Simulation summary

Q: What does r2SCAN give for Co$_3$FeNbTe$_4$ (Cm)?
A: The shear modulus G is 27 GPa and the Young's modulus of elasticity is 70 GPa.

Task: estimate the HSE06 result for Be$_2$P$_2$Sr (I4/mmm).
Answer: calculated energy band gap 1.32 eV

Task: estimate the r2SCAN result for Pd2AlSi (P21).
Answer: E$_f$ -0.66 eV atom⁻¹

Task: estimate the HSE06 result for Ba4Ga3TcO12 (Im-3m).
Answer: calculated energy band gap 1.43 eV

Q: What does r2SCAN give for Al$_5$Ga$_2$Mn$_6$Sn (P4/nmm)?
A: The volumetric mass density is 5.59 g cm⁻³, the E$_{compound}$ − E$_{competing}$ phases is 35 meV/atom, the cohesive energy E$_c$ is 3.54 eV atom⁻¹ and the DOS at E$_F$ is 0.39 per eV per atom.

Task: estimate the r2SCAN result for the (210) surface of CoGeMo (F$\bar{4}$3m).
Answer: E$_{vac}$ − E$_F$ 4.68 eV

Q: What does a learned potential, on slabs that it relaxed and DFT didn't give for NaLa2Sb3O11 (Pn-3)?
A: The average surface energy of the equilibrium crystal shape from slabs relaxed with a machine-learned potential rather than DFT is 1.41 J m⁻², the relative area of the predominant {hkl} family on the equilibrium crystal shape (ECS), from MLIP-optimized slabs without DFT reoptimization is 68 %, the Wulff shape flatness (MLIP-relaxed slabs, no DFT relaxation) is 1, the Wulff shape elongation (MLIP-relaxed slabs, no DFT relaxation) is 1 and the ECS sphericity from MLFF-relaxed slabs without DFT relaxation is 0.97.

Task: estimate the r2SCAN+rVV10 result for Al$_2$Te$_5$ (C2/m).
Answer: interlayer sliding barrier 2.98 meV/Å² and energy barrier for interlayer sliding at the more resistant gap if two exist 2.98 meV/Å²

Q: What does an estimate of Ce³⁺'s light (r2SCAN+U ΔSCF and a learned potential's force constants) give for AlF$_4$Gd$_2$Li$_2$NaO$_8$Si$_2$ (Ibca)?
A: The estimated Stokes shift of the Ce³⁺ emission is 0.38 eV and the estimated FWHM of each of the two Ce³⁺ emission bands at 300 K is 262 meV.

Q: What does HSEsol give for ordered Mg$_{6.5}$Zn$_{6.5}$InTe$_7$Se$_7$ (R3)?
A: The volumetric mass density is 4.61 g cm⁻³ and the E$_{compound}$ − E$_{competing}$ phases is 68 meV/atom.

Q: What does r2SCAN+U give for O$_{48}$SbW$_{12}$Y$_{11}$ (Cm)?
A: The E$_f$ is -2.81 eV atom⁻¹.

Task: estimate the r2SCAN+rVV10 result for Ba$_2$O$_6$TeZn (Fm$\bar{3}$m).
Answer: net magnetization 0.00 μB/atom

Q: What does HSE06 give for Ag$_2$Ba$_2$NiO$_2$Se$_2$ (I4/mmm)?
A: The calculated energy band gap is 1.51 eV.

Task: estimate the r2SCAN result for AgAu$_3$O$_8$Sc$_4$ (P6$_3$/mmc).
Answer: E$_f$ -2.46 eV atom⁻¹

Q: What does r2SCAN+rVV10 give for HoErFeB6 (Pbam)?
A: The E$_f$ is -0.69 eV atom⁻¹.

Q: What does r2SCAN+rVV10, against HSE06's band edges give for v$_{\mathrm{Cd}}$ in AsCdInTe (Pmn2$_1$)?
A: The depth ΔE of the deepest defect level from the closer of E$_c$ and E$_v$ is 0.38 eV.

Task: estimate the r2SCAN+D4 result for BVO (P2$_1$/m).
Answer: calculated minimum vertical gap between the valence and conduction bands 3.19 eV

Task: estimate the r2SCAN result for the (110) surface of La$_2$O$_5$Sn (Pnma).
Answer: surface energy 0.90 J m⁻²

Task: estimate the r2SCAN result for ordered W$_{0.5}$Mo$_{0.5}$B (Pmc2$_1$).
Answer: E$_f$ -0.42 eV atom⁻¹

Q: What does derived from HSE06, and from the study of doping limits (r2SCAN+rVV10, against HSE06's band edges) give for LiSe$_2$Si (P2/c)?
A: The Fermi energy range ΔE$_F$ between the two doping limits is 0.41 eV.

As measured, F7InSr2 (P21/c) has a volume of 13.81 Å³/atom (diffraction).
Task: estimate the a learned potential, on a structure that the potential relaxed and DFT didn't result for F$_7$InSr$_2$ (P2$_1$/c).
Answer: MLIP-relaxed volume (no DFT relaxation) 13.66 Å³/atom, MLFF formation energy E$_{form}$ of the MLFF-optimised structure without DFT re-optimisation -3.687 eV atom⁻¹ and ΔE$_{MLIP}$ vs. competing phases (MLIP-relaxed, not DFT-relaxed) -29 meV/atom

Q: What does HSE06 give for CaHgO2 (R-3m)?
A: The calculated energy band gap is 3.90 eV.

Task: estimate the r2SCAN result for YMn7Co16Al8 (Fm-3m).
Answer: shear modulus G 101 GPa and Young's modulus of elasticity 252 GPa

Task: estimate the r2SCAN+rVV10 result for AsCs$_2$Na (P6$_3$/mmc).
Answer: volumetric mass density 3.87 g cm⁻³, E$_{compound}$ − E$_{competing}$ phases -3 meV/atom and cohesive energy E$_c$ 1.93 eV atom⁻¹

Task: estimate the r2SCAN+rVV10 result for Ac2CoSi (P63/mmc).
Answer: volumetric mass density 7.50 g cm⁻³ and cohesive energy E$_c$ 4.70 eV atom⁻¹

Q: What does r2SCAN+rVV10 give for Zr2S (Pnma)?
A: The atomic volume is 18.4 Å³/atom.

Q: What does r2SCAN give for Ga$_5$Os$_2$Si (Fmmm)?
A: The calculated energy band gap is 0.00 eV.

Task: estimate the HSE06+D3 result for BiF$_8$In (I4/m).
Answer: net magnetization 0.00 μB/atom

Q: What does r2SCAN give for the (102) surface of Al$_2$Fe$_2$N (P$\bar{4}$m2)?
A: The surface energy is 1.61 J m⁻².

Q: What does r2SCAN give for hafnium(IV) nitride (P2$_1$/m)?
A: The shear modulus G is 93 GPa and the Young's modulus of elasticity is 235 GPa.

Q: What does r2SCAN give for NaZrNbSi2As2 (Pmm2) (no spin)?
A: The calculated energy band gap is 0.00 eV.

Q: What does r2SCAN give for the (101) surface of Ga$_3$Ta (I4/mmm)?
A: The surface energy is 1.35 J m⁻².